In experiments on Ti (phase not stated), the Debye temperature is 420 K (mostly from low-temperature calorimetry).
Q: What does r²SCAN give for Ti (titanium) in Fm-3m, No. 225?
A: The Debye temperature from elastic constants is 381.2 K.

Task: estimate the PET-MAD-S 1.6 (machine-learned potential) result for ordered AlP0.75As0.25 in R3m, No. 160.
Answer: ΔH_f -0.70 eV/atom

In experiments on La2O3 (P-3m1) at ambient pressure, the band gap is 5.5 eV (optical edge).
Q: What does GW (G0W0@PBE) give for hexagonal lanthana in P-3m1, No. 164 (at p = 8 GPa)?
A: The calculated band gap is 5.50 eV.

In experiments on SiC (zincblende, F-43m) at ambient pressure, the electron mass is 0.31 m_e.
Task: estimate the SCAN result for 3C-silicon carbide in F-43m, No. 216 (at p = 10 GPa).
Answer: electron effective mass 0.29 mₑ

Q: What does GGA-PBEsol give for KBiS2 in R-3m (remark: without LO-TO splitting)?
A: The highest-frequency Γ mode without LO–TO splitting is 251 cm-1.

Task: estimate the GGA-PBEsol result for B2NP in P3m1, No. 156 (-1.5% (0001) biaxial strain).
Answer: out-of-plane strain normal to (0001) 0.329 %

When BaS (NaCl structure, Fm-3m) at ambient pressure is measured, the band gap is 3.81 eV (2 K, indirect, X-Gamma).
Q: What does PBE0 give for rock-salt BaS in Fm-3m (at 6 GPa)?
A: The calculated band gap is 3.64 eV.

Experimentally, ZrN (Fm-3m) has a shear modulus of 153 GPa (rock salt, average shear modulus), a Young's modulus of 510 GPa (fcc), a C11 of 471 GPa (rock salt) and a C12 of 88 GPa (rock salt).
Task: estimate the GGA-PBEsol result for B1 zirconium nitride.
Answer: density of states within about 0.2 eV of the Fermi energy 0.329 states/eV per atom, mean Fermi speed 10.30 10⁵ m/s, isotropic shear modulus μ (Hill approximation) 159.6 GPa, E_VRH 400.0 GPa, stiffness matrix element C11 589.2 GPa and stiffness matrix element C12 110.4 GPa

Experiment gives unstrained YZn (β' (ordered beta-brass type), Pm-3m) a resistivity of 30 μΩ cm (single crystal, 298 K, approximate value).
Task: estimate the r²SCAN result for B2 YZn (+3% axial strain along [001] at fixed cross-section).
Answer: frequency of the lowest Γ-point optical mode (negative values denote imaginary frequencies) 138.7 cm-1, phonon-limited basal-plane resistivity at room temperature 43.83 micro-ohm cm, c-axis ρ_e-ph at room temperature 34.80 micro-ohm cm, dimensionless electron–phonon coupling λ_el-ph 0.546 and electronic MFP λ_e (T = 300 K) 3.172 nm

Q: What does PET-OMAD-S (machine-learned potential) give for IrCuIn2 in P4/mmm, No. 123 (remark: doubtful: the cell is unstable against strain in DFT)?
A: The stiffness matrix element C11 is 93.20 GPa, the stiffness matrix element C12 is 165.6 GPa, the stiffness matrix element C13 is 126.0 GPa, the stiffness matrix element C33 is 187.7 GPa and the stiffness matrix element C44 is 62.63 GPa.

Q: What does TASK give for rock-salt BaSe in Fm-3m (-1.5% uniaxial strain along [110])?
A: The hole eff. mass (directional harmonic avg.) is 0.615 mₑ.

Q: What does r²SCAN give for WSi in P-6m2, No. 187?
A: The volume per atom is 14.8 Å3/atom.

Q: What does MACE-MPA-0 (machine-learned potential) give for MoCoCu2 in P4mm, No. 99?
A: The volume per atom is 12.7 Å3/atom.

Q: What does PET-OMAD-S (machine-learned potential) give for Cu3Au-type Pt3Sn (at p = 12 GPa)?
A: The B_0 is 277 GPa.

Task: estimate the GGA-PBEsol result for B2AlN3 in I-4m2, No. 119 (remark: without LO-TO splitting).
Answer: highest-frequency Γ mode without LO–TO splitting 1105 cm-1

When Si0.5Ge0.5 (alloy, amorphous) is measured, the optical gap is 1.45 eV (film, hydrogenated a-Si,Ge:H, about 50 at.% Ge, glow discharge, Tauc plot).
Task: estimate the PBE0 result for zinc-blende Si0.5Ge0.5 in F-43m, No. 216 (at p = 0.5 GPa).
Answer: calculated band gap 1.85 eV